Mn2SiWO7 (Cm) by SCAN → maximum spin magnetic moment on a single atom 4.480 Bohr magnetons
MnTe (R-3m, #166) by PBE0 → maximum spin magnetic moment on a single atom 4.500 Bohr magnetons; vs lab value: MnTe (NiAs type, P63/mmc): ordered moment 5 μB (for Mn)
MnCoOS (Cm, #8) by PBE+U → maximum spin magnetic moment on a single atom 4.407 Bohr magnetons
CrI₂ (P2₁, #4), +1.5% biaxial strain in the (010) plane by PBE+D3(BJ) → maximum spin magnetic moment on a single atom 3.624 Bohr magnetons, total energy per atom referenced to zero strain 2.194 meV per atom, average of the two in-plane principal stresses (tension taken as positive) 0.769 GPa; vs lab value: unstrained CrI2 (Cmc21): ordered moment 2.95 μB (for Cr, 8 K, time-of-flight neutron powder diffraction)
Rb3NiSn4 (Pmmn) by GGA-PBE → maximum spin magnetic moment on a single atom 0.000 Bohr magnetons
low-temperature 4H-SrMnO₃, +3% biaxial strain in the (001) plane, other dimensions held by GGA-PBE (remark: not the ground state) → maximum spin magnetic moment on a single atom 2.806 Bohr magnetons; vs lab value: unstrained SrMnO3 (4-layer polytype, C2221): ordered moment 2.27 μB (for Mn, neutron powder diffraction)
CaCo₂C₂O₇ (R32, #155) by r²SCAN → maximum spin magnetic moment on a single atom 2.510 Bohr magnetons
CoCrCl6, sheet, +4% uniaxial strain along a shortest lattice vector by DFT-LDA → maximum spin magnetic moment on a single atom 2.691 Bohr magnetons
HfZrMo₂O₈ (C222, #21) by HSEsol → maximum spin magnetic moment on a single atom 1.146 Bohr magnetons
orthorhombic LiCuVO₄, -1.5% biaxial strain in the (010) plane by GGA-PBEsol → maximum spin magnetic moment on a single atom 0.597 Bohr magnetons, total energy per atom referenced to zero strain 3.144 meV per atom; vs lab value: LiCuVO4 (Imma): ordered moment 0.31 μB (for Cu, by neutron diffraction, on a single crystal)
CoTa2O6 (P42/mnm), +0.75% uniaxial strain along [100] by RPBE → maximum spin magnetic moment on a single atom 2.590 Bohr magnetons
CdFeTe₂ (P-4m2, #115), +3% biaxial strain in the (001) plane by GGA-PBEsol → maximum spin magnetic moment on a single atom 3.152 Bohr magnetons
CdV2P4O14 (P-1) by PBE+U → maximum spin magnetic moment on a single atom 1.529 Bohr magnetons
Nd₂O₂Se (P-3m1, #164), -1% biaxial strain in the (0001) plane by r²SCAN → maximum spin magnetic moment on a single atom 2.678 Bohr magnetons
Li₄Co₃AlO₈ (R-3m, #166) by r²SCAN → maximum spin magnetic moment on a single atom 0.000 Bohr magnetons
Na₂Fe₃PdO₆ (R-3m, #166) by PBE+U → maximum spin magnetic moment on a single atom 3.730 Bohr magnetons
LiMnF₃ (Pm-3m, #221) by LDA+U → maximum spin magnetic moment on a single atom 4.587 Bohr magnetons
Zr₂Ni₃O₈ (C2/c, #15) by PBE+U → maximum spin magnetic moment on a single atom 1.660 Bohr magnetons
Gd5GaAl2 (I4/mcm) by PBE+U → maximum spin magnetic moment on a single atom 7.050 Bohr magnetons
BaFe2P2O8 (P-1) by r²SCAN → maximum spin magnetic moment on a single atom 3.620 Bohr magnetons; vs lab value: BaFe2P2O8 (R-3): ordered moment 5 μB (for Fe, powder neutron diffraction)
La₂FeO₄ (Cmce, #64) by r²SCAN → maximum spin magnetic moment on a single atom 3.520 Bohr magnetons
Rb₄MnGe₂O₇ (P-1, #2) by r²SCAN → maximum spin magnetic moment on a single atom 4.470 Bohr magnetons
Rb2InMnF6 (P-3m1) by r²SCAN → maximum spin magnetic moment on a single atom 4.590 Bohr magnetons
stranskiite (CuZn₂As₂O₈), +2.25% biaxial strain in the (010) plane by GGA-PBEsol → maximum spin magnetic moment on a single atom 0.594 Bohr magnetons, total energy per atom referenced to zero strain 4.521 meV per atom, average of the two in-plane principal stresses (tension taken as positive) 2.788 GPa